First-principles data

crystal, space group, system, functional, remark, result, experimental value
GaN (gallium nitride), P6_3mc, "wurtzite structure, under a constant hydrostatic tension of 2 GPa", r2SCAN, -, unit-cell parameter a 3.199 Å; c 5.210 Å, -
polar orthorhombic (Pca21) HfO2 with Lu on 12.5% of the cation sites and compensating vacancies on 3.12% of the O sites, -, "stress-free, one quasi-random Hf28Lu4O62 cell", PBEsol, not checked against measurements, a lattice parameter 5.228 Å; lattice constant b 5.045 Å; lattice parameter c 5.092 Å, -
wurtzite AlN with substitutional Si (8.33% of cations) and substitutional C (8.33% of anions), -, "stress-free, one quasi-random Al44Si4C4N44 cell", LDA, not checked against measurements, a lattice parameter 3.089 Å; lattice parameter c 4.946 Å, -
bulk fcc Pt, -, stress-free, r2SCAN+rVV10, not checked against measurements, lattice constant a 3.935 Å, -
"layered hexagonal AlN, held flat, with Si substituted on 18.8% of cation sites and 6.25% of cation sites left vacant for charge compensation", -, "stress-free, one quasi-random Al36Si9N48 cell", LDA, not checked against measurements, a lattice parameter 3.228 Å; lattice parameter c 4.117 Å, -
LaNiSi, I4_1md, -, r2SCAN, -, unit-cell parameter a 4.193 Å; c 13.948 Å, "a = 4.18, c = 14.078 Å (powder XRD)"
layered hexagonal (held flat) AlN with Gd on 8.33% of the cation sites, -, "clamped to the wurtzite phase's (0001) plane at +2% biaxial strain, one quasi-random Al44Gd4N48 cell", r2SCAN, not checked against measurements, a lattice parameter 3.236 Å; lattice parameter c 4.457 Å, -
Pca2₁ HfO2 with 12.5% Sn on the cation sites, -, "stress-free, one quasi-random Hf28Sn4O64 cell", LDA, not checked against measurements, a lattice parameter 5.190 Å; lattice constant b 4.976 Å; lattice parameter c 5.005 Å, -
polar orthorhombic (Pca21) HfO2 with Co on 9.38% of the cation sites and compensating vacancies on 4.69% of the O sites, -, "stress-free, one quasi-random Hf29Co3O61 cell", PBEsol, not checked against measurements, a lattice parameter 5.189 Å; lattice constant b 5.015 Å; lattice parameter c 5.042 Å, -
Pca2₁ ZrO2 with 6.25% C on the cation sites, -, "stress-free, one quasi-random Zr30C2O64 cell", r2SCAN, not checked against measurements, a lattice parameter 5.282 Å; lattice constant b 5.084 Å; lattice parameter c 5.096 Å, -
"B4-type AlN with 25% of its cation sites occupied by Sc, columnar dopant ordering along the c axis", -, "stress-free, Al36Sc12N48 cell", PBEsol, -, a lattice parameter 3.226 Å; lattice parameter c 4.994 Å, -
polar orthorhombic (Pca21) ZrO2 with Sc on 12.5% of the cation sites and compensating vacancies on 3.12% of the O sites, -, "stress-free, one quasi-random Zr28Sc4O62 cell", HSE06, not checked against measurements; the polar phase is strongly distorted, a lattice parameter 5.234 Å; lattice constant b 5.060 Å; lattice parameter c 5.099 Å, -
AlB2-type NbB2, P6/mmm, -, r2SCAN, -, unit-cell parameter a 3.102 Å; c 3.323 Å, "a = 3.1, c = 3.3 Å (hexagonal)"
B3 (zinc blende) Al0.67Sc0.33N substitutionally doped with 4.17 cation% Ca and 4.17 anion% O, -, "stress-free, one quasi-random Al30Sc16Ca2N46O2 cell", r2SCAN, not checked against measurements, a lattice parameter 4.569 Å, -
rock salt Al0.67Sc0.33N with P on 8.33% of the anion sites, -, "stress-free, one quasi-random Al32Sc16P4N44 cell", LDA, not checked against measurements, a lattice parameter 4.275 Å, -
YAg2, I4/mmm, -, RPBE, -, unit-cell parameter a 3.798 Å; c 9.385 Å, "a = 3.701, c = 9.201 Å (MoSi2 type)"